{"formula": "C15 Rh2Lu", "case": "point defect Ru_{Rh}, 1 out of 16", "xc": "DFT-PBEsol", "density of electronic states g(E) within roughly 0.4 eV on either side of the Fermi level [states/eV per atom]": 0.750}
{"formula": "Rh3Ca2P", "sg": "R-3m", "case": "point defect Pd_{Rh}, 1 out of 12", "xc": "DFT-r2SCAN", "density of electronic states g(E) within roughly 0.4 eV on either side of the Fermi level [states/eV per atom]": 0.440}
{"formula": "VMn2Ga", "sg": "Fm-3m", "xc": "DFT-r2SCAN", "remark": "doubtful", "density of electronic states g(E) within roughly 0.4 eV on either side of the Fermi level [states/eV per atom]": 0.464, "spin polarisation of the electronic states near the Fermi level [%]": 2.86, "largest on-site spin moment [μ_B]": 3.381, "experiment": "ordered moment = 1.28 μB (for Mn, with roughly 8% anti-site disorder, at 6 K, by neutron diffraction)"}
{"formula": "C14 Laves phase Tc2Sc", "case": "point defect Mg_{Sc}, 1 out of 12", "xc": "DFT-HSE06", "density of electronic states g(E) within roughly 0.4 eV on either side of the Fermi level [states/eV per atom]": 0.589}
{"formula": "PbTaS2", "sg": "Cmcm", "xc": "DFT-PBEsol", "density of electronic states g(E) within roughly 0.4 eV on either side of the Fermi level [states/eV per atom]": 0.335}
{"formula": "Ti3Te", "sg": "P1", "case": "point defect Se_{Te}, 1 out of 8", "xc": "DFT-PBEsol", "remark": "doubtful: it relaxed to a cell whose proportions differ from the given one's by over 8%", "density of electronic states g(E) within roughly 0.4 eV on either side of the Fermi level [states/eV per atom]": 0.899}
{"formula": "Ni12Co5Fe", "sg": "Cmmm", "case": "neutral point defect Fe_{Co} (site 2 of 3), 36-atom host supercell", "xc": "HSE12s", "density of electronic states g(E) within roughly 0.4 eV on either side of the Fermi level [states/eV per atom]": 0.283, "spin polarisation of the electronic states near the Fermi level [%]": -22.57, "total spin moment per cell [μ_B]": 50.8, "largest on-site spin moment [μ_B]": 3.497}
{"formula": "Cu3AuPd2", "sg": "P4/mmm", "case": "point defect Pt_{Pd}, 1 out of 8", "xc": "DFT-r2SCAN", "density of electronic states g(E) within roughly 0.4 eV on either side of the Fermi level [states/eV per atom]": 0.325}